First-principles data

[HSE] rhombohedral MgPbSSe in #160, (112̄0) surface plane, 6.1 Å film: E_vac − E_VBM = 4.99 eV
[GGA-PBE] delta-tungsten mononitride in #187, P_N defect, 1 in 18: average DOS within approximately ±0.4 eV of the Fermi level = 0.491 states/eV per atom
[WC] tetragonal CdMg₂O₄Zn in #99: theoretical largest energy gap near the Fermi level = 0.364 eV, theoretical gap between the highest occupied and lowest unoccupied levels = 0.364 eV
[PET-OMat-S (machine-learned potential)] Pt5CdP in P4/mmm: volume = 16.1 Å3/atom
[GGA-PBEsol] 3C-carborundum, N_C defect, 1 in 16 (remark: doubtful): M_tot per cell = 0.107 μ_B, largest local spin magnetic moment μ_spin = 0.003 μ_B
[GGA-PBE] monoclinic N₆Sc₅Y in #12: volume = 12.0 Å3/atom
[RPBE] monoclinic Ge₂Si₄W₃ in #12, (100) surface plane, 11.9 Å film: workfunction = 4.46 eV
[GGA-PBE] tetragonal InNi₂Sc₂ in #127, (100) surface plane, 10.6 Å film (remark: doubtful: it includes the strain energy of another functional's geometry): surface energy per unit area = 1.44 J m-2
[GGA-PBEsol] orthorhombic AgCu₂Sn in #63, (001) surface plane, 4.4 Å film: mean NN distance = 2.630 Å, slab thickness between the outermost nuclei = 2.609 Å, minimum nearest-neighbour distance = 2.553 Å
[PET-OMAD-S+D3(BJ) (machine-learned potential)] sulvanite-type copper tantalum selenide: formation energy = -0.37 eV per atom
[GGA-PBEsol] β-CuPd: formation energy = -0.11 eV per atom; vs lab value: formation enthalpy -25.3 kJ/mol
[HSE06@PBE] ordered GaP₀.₅As₀.₅, thin film exposing the (100) face, about 8 Å thick ({11-20} on the underlying hexagonal axes): theoretical electronic band gap = 2.20 eV